Calculated properties

When MnRb2Se2 (Ibam) is measured, the volume is 33.13 Å³/atom (diffraction). SevenNet-l3i5 (machine-learned potential) predicts that MnRb2Se2 (space group Ibam) has an average volume per atom of 34.6 Å3/atom.

PBEsol predicts that Pb5Se4Te (space group C2/m) has an average volume per atom of 29.2 Å3/atom.

CHGNet 0.3.0 (machine-learned potential) predicts that hafnium monocarbide (HfC) (space group P63mc) has an average volume per atom of 14.4 Å3/atom.

PBE gives ordered TaSi0.75Ge0.25 (space group Pmmm) (external pressure of 10 GPa) an average volume per atom of 15.4 Å3/atom.

MACE-MPA-0 (machine-learned potential) predicts that Y2Ni3PCl (space group R3m) (+2% uniaxial strain along [0001]) (remark: doubtful: it relaxed to a cell whose proportions differ from the given one's by over 8%) has an average volume per atom of 18.0 Å3/atom.

Measurements on unstrained GaInO3 (P63/mmc) find a volume of 11.42 Å³/atom (diffraction). revPBE predicts that GaInO3 (space group R3c) (under biaxial strain of +1.6% in the (0001) plane) has an average volume per atom of 12.1 Å3/atom.

r2SCAN gives In2ClI (space group P4/mmm) an average volume per atom of 38.3 Å3/atom.

LDA predicts that ordered SnS0.75Se1.25 (space group Cm) has an average volume per atom of 23.4 Å3/atom.

Experimentally, Fe3Ga (Pm-3m) has a volume of 12.67 Å³/atom (diffraction). rSCAN gives L12 Fe3Ga (spin polarisation off) an average volume per atom of 10.9 Å3/atom.

PBE predicts that Zr2TiSiO8 (space group Cmmm) has an average volume per atom of 11.2 Å3/atom.

Experiment gives Ca3WO6 (P21/c) at ambient pressure a volume of 12.91 Å³/atom (diffraction). SevenNet-l3i5 (machine-learned potential) gives Ca3WO6 (space group R-3) (at 8 GPa) an average volume per atom of 13.5 Å3/atom.

PBEsol gives CoIr2Si6 (space group P-3m1) an average volume per atom of 14.4 Å3/atom.

Experimentally, unstrained Li3Ni2O6Sb (C2/m) has a volume of 9.40 Å³/atom (298 K, diffraction). PBE gives Li3Ni2O6Sb (space group C2/c) (under biaxial strain of +1.5% in the (100) plane) an average volume per atom of 10.1 Å3/atom.

In the lab, PbTe (Fm-3m) at ambient pressure shows a volume of 33.73 Å³/atom (diffraction). PET-OMAD-S (machine-learned potential) predicts that rock-salt PbTe (space group Fm-3m) (at 2 GPa) has an average volume per atom of 32.1 Å3/atom.

PBE gives ordered Ga0.75Al0.25P (space group Amm2) an average volume per atom of 20.9 Å3/atom.

When MnS2 (Pa-3) is measured, the volume is 18.76 Å³/atom (diffraction). PBE predicts that manganese disulphide (MnS2) (space group Fd-3m) (AFM, alternating (001) planes) has an average volume per atom of 18.4 Å3/atom.

PBEsol predicts that Si4GeSn3 (space group Cm) (-2% uniaxial strain along [100]) has an average volume per atom of 25.1 Å3/atom.

In experiments on unstrained Te (P3121), the volume is 33.99 Å³/atom (diffraction). PBE+D3(BJ) gives trigonal tellurium (space group P3121) (under biaxial strain of +1.6% in the (0001) plane) an average volume per atom of 32.7 Å3/atom.

PBE gives Co9NbTa2 (space group P4/mmm) (external pressure of 15 GPa) an average volume per atom of 11.3 Å3/atom.

PET-OMAD-S (machine-learned potential) gives InBSb2 (space group P-4m2) (+1% biaxial strain in the (001) plane) an average volume per atom of 25.5 Å3/atom.

r2SCAN predicts that CN2Ti3 (space group P-3m1) (under biaxial strain of +1.5% in the (0001) plane) has an average volume per atom of 9.9 Å3/atom.

PET-OMat-S+D3(BJ) (machine-learned potential) predicts that Na2Se5Si2 (space group Cmcm) (under biaxial strain of -1.5% in the (100) plane) has an average volume per atom of 25.3 Å3/atom.

Measurements on unstrained InAs (F-43m) find a volume of 27.79 Å³/atom (diffraction). PBEsol gives zinc-blende indium(III) arsenide (space group F-43m) (-2% strain applied along the [001] axis) an average volume per atom of 28.0 Å3/atom.

r2SCAN predicts that Si2TiW (space group Pmm2) (under biaxial strain of +1% in the (001) plane) has an average volume per atom of 14.7 Å3/atom.

PET-OMat-S (machine-learned potential) gives CoHf6Ni3Si6 (space group Cm) (under biaxial strain of -1.5% in the (001) plane) an average volume per atom of 15.0 Å3/atom.

As measured, unstrained InNPr3 (Pm-3m) has a volume of 25.14 Å³/atom (diffraction). PBEsol gives InNPr3 (space group Pm-3m) (under biaxial strain of +1.6% in the (001) plane) an average volume per atom of 23.4 Å3/atom.

When CdAl2S4 (I-4) is measured, the volume is 22.82 Å³/atom (diffraction). optB88-vdW gives spinel cadmium aluminum sulfide (space group Fd-3m) an average volume per atom of 20.0 Å3/atom.

PBE+U predicts that MgTiCrO5 (space group P-1) has an average volume per atom of 12.8 Å3/atom.

PBE predicts that K4SnS4 (space group P-43m) has an average volume per atom of 31.9 Å3/atom.

Stillinger-Weber (force field) predicts that ordered CdS0.75Te0.25 (space group P3m1) (under biaxial strain of -2.4% in the (0001) plane) has an average volume per atom of 26.0 Å3/atom.

PBEsol predicts that Co2Pt3Si10 (space group I4/mmm) has an average volume per atom of 14.5 Å3/atom.

LDA gives C2SiTi (space group R3m) (+3.6% strain applied along the [0001] axis) an average volume per atom of 11.5 Å3/atom.